Simulation summary

Pd₇Cu (Fm3̄m, No. 225) / SevenNet-0 (machine-learned potential) / volume per atom 15.1 Å3/atom
LiAsO₂ (P4/nmm, No. 129) / HSE06+D3 / calculated smallest valence-to-conduction band gap at the same k-point 1.812 eV / median of the optical transition energies 5.055 eV
Rb₃OsS₄ (I4/mmm, No. 139) / SCAN+rVV10 / calculated VBM–CBM gap 0.00 eV
LuGa₂ (P6/mmm, No. 191) / WC / calculated VBM–CBM gap 0.00 eV
Ta3VMn4Co8 (Pm-3m), +1% biaxial strain in the (111) plane / PBEsol / magnetization M 1.44 μ_B/atom
Pb3O4 (P42/mbc) / r2SCAN / effective mass of electrons 0.38 m₀
MnFe2PtPd2 (C2/m) / r2SCAN / DOS near E_F (about ±0.2 eV) 0.580 states/eV per atom / spin polarization near the Fermi level -58.14 % / largest local spin magnetic moment μ_spin 4.039 μB
HfO (P6̄2m, No. 189) / HSE06 (remark: doubtful) / calculated VBM–CBM gap 0.30 eV
Hf₂NbS₅Te (P3m1, No. 156) / r2SCAN (remark: doubtful: it includes the strain energy of another functional's geometry) / formation enthalpy -1.42 eV atom⁻¹
γ-TeO₂ (P2₁2₁2₁, No. 19), +2% uniaxial strain along [001] / rVV10 / harmonic average of the effective mass of holes over crystal directions 3.384 m₀ / strain-induced change in total energy 0.822 meV per atom / uniaxial stress (tension positive) 0.781 GPa
W₂Zr₂Se₃Te₅ (P3m1, No. 156) / optB88-vdW / DOS near E_F (about ±0.4 eV) 0.417 states/eV per atom
Ba₂Ag₄CuGe₃ (P4̄m2, No. 115) / PBEsol / formation enthalpy -0.26 eV atom⁻¹
Ni₆CuAgGa₄ (I4/mmm, No. 139), +3% biaxial strain in the (100) plane / PET-MAD-S 1.6 (machine-learned potential) / strain-induced change in total energy 16.68 meV per atom / mean in-plane stress (negative in compression) 6.885 GPa
Pd₄AsN₇ (R3, No. 146) / PBEsol / volume per atom 11.4 Å3/atom
In₃AlSb₄ (P2/m, No. 10) / HSE06 / calculated VBM–CBM gap 0.00 eV
LaGaO₃ (Imma, No. 74) / HSE06 / calculated smallest valence-to-conduction band gap at the same k-point 5.344 eV; vs expt.: LaGaO3 (Pnma): band gap = 4.4 eV
Ru₂Pt₇ (P3̄1m, No. 162) / HSE06 / calculated VBM–CBM gap 0.00 eV
Al₂TeS₄ (C2/m, No. 12) / rev-vdW-DF2 / volume per atom 23.1 Å3/atom
Rb2CrCl2Br2 (I4/mmm), spins alternating (110) planes / HSE06 / largest local spin magnetic moment μ_spin 3.652 μB
C₅H₄O₃ (P2₁/c, No. 14), at 4 GPa / r2SCAN+D4 / volume per atom 8.1 Å3/atom; vs expt.: C5H4O3 (P21/c) at ambient pressure: volume = 9.97 Å³/atom (120 K, diffraction)
CaLa2GeO6 (R-3) / N12 / formation enthalpy -2.87 eV atom⁻¹
WNi₇ (P6̄m2, No. 187) / SCAN (remark: doubtful: it includes the strain energy of another functional's geometry) / formation enthalpy 0.07 eV atom⁻¹
Ge6Si5C3 (Cm) / GFN1-xTB (tight binding) / DOS near E_F (about ±0.4 eV) 0.084 states/eV per atom
Sc₂BiSb (P6̄m2, No. 187) / PBEsol / formation enthalpy -0.85 eV atom⁻¹